Simulation summary

Calculations on tetragonal MgAg₂SiSe₄ in I4̄2m, #121 with DFT-r2SCAN yield an enthalpy of formation of -0.6 eV per atom. Calculations on orthorhombic Mg₂NiS₄ in Cmmm, #65 with TPSS (remark: doubtful: it includes the strain energy of another functional's geometry) yield an enthalpy of formation of -0.9 eV per atom. Calculations on orthorhombic MgHg₂S₃ in Cmc2₁, #36 with DFT-r2SCAN yield an enthalpy of formation of -0.7 eV per atom. Calculations on TaHf2S4TeSe in Cm with r²SCAN+rVV10 yield an enthalpy of formation of -1.3 eV per atom. With DFT-r2SCAN, we obtain for tetragonal PbGe₃ in I4̄2d, #122 an enthalpy of formation of 0.1 eV per atom. Calculations on monoclinic RbSb in P2₁/c, #14 with optPBE-vdW (remark: doubtful: it includes the strain energy of another functional's geometry) yield an enthalpy of formation of -0.5 eV per atom. Experimentally, RbSb (P212121) has a formation enthalpy of -100 kJ/mol, or -0.5182 eV/atom (298.15 K, National Bureau of Standards selected value). With PET-OMat-S (machine-learned potential), we obtain for monoclinic Cu₂CdSiS₃Se in Cm, #8 an enthalpy of formation of -0.5 eV per atom. Calculations on MgRhCuSn in F-43m with DFT-PBEsol yield an enthalpy of formation of -0.3 eV per atom. With r²SCAN+SOC, we obtain for Sr3CaZn2 in P4mm (remark: doubtful: it includes the strain energy of another functional's geometry) an enthalpy of formation of -0.1 eV per atom. With DFT-r2SCAN, we obtain for tetragonal Zr₂MnCu in P4/mmm, #123 an enthalpy of formation of 0.0 eV per atom. With DFT (LDA), we obtain for Hf2ZrSe4Te2 in Cm (remark: doubtful: it includes the strain energy of another functional's geometry) an enthalpy of formation of -1.2 eV per atom. With DFT-r2SCAN, we obtain for RbGeF2Cl in P21/m an enthalpy of formation of -2.3 eV per atom. Calculations on cubic Sr₂TiSnO₆ in Fm3̄m, #225 with AM05 yield an enthalpy of formation of -2.8 eV per atom. Calculations on orthorhombic Ti₃Mo₂Pt in Cmmm, #65 with r²SCAN+SOC (remark: doubtful: it includes the strain energy of another functional's geometry) yield an enthalpy of formation of -0.5 eV per atom. Calculations on 1T-PdSe₂ in P3̄m1, #164 with r²SCAN+rVV10 (remark: doubtful: it includes the strain energy of another functional's geometry) yield an enthalpy of formation of -0.3 eV per atom. Calculations on Mn3Fe9CoNi2 in Cm with MACE-MPA-0 (machine-learned potential) yield an enthalpy of formation of 0.1 eV per atom. With DFT-HSE06, we obtain for LaSe2 in P21/c an enthalpy of formation of -2.0 eV per atom. Calculations on orthorhombic Ba₂Au₃ in Cmcm, #63 with DFT-r2SCAN yield an enthalpy of formation of -0.8 eV per atom. With MACE-MPA-0 (machine-learned potential), we obtain for monoclinic ordered Cd₀.₄Hg₀.₄Zn₀.₂Se₀.₆S₀.₄ in Cm, #8 an enthalpy of formation of -0.5 eV per atom. With MACE-MPA-0 (machine-learned potential), we obtain for monoclinic SrIrO₄ in C2/c, #15 an enthalpy of formation of -1.6 eV per atom. With DFT-r2SCAN, we obtain for BeZnCd8S4Te6 in Pm an enthalpy of formation of -0.6 eV per atom. Calculations on tetragonal ordered Mg₀.₂Cd₀.₈O in I4/mmm, #139 with SevenNet-0 (machine-learned potential) yield an enthalpy of formation of -1.3 eV per atom. With DFT-PBEsol, we obtain for monoclinic ordered Hf₀.₂₅Zr₀.₅Ti₀.₂₅SO in C2, #5 an enthalpy of formation of -2.2 eV per atom. With OFR2, we obtain for LuVO₃ perovskite (remark: doubtful: it includes the strain energy of another functional's geometry) an enthalpy of formation of -3.1 eV per atom.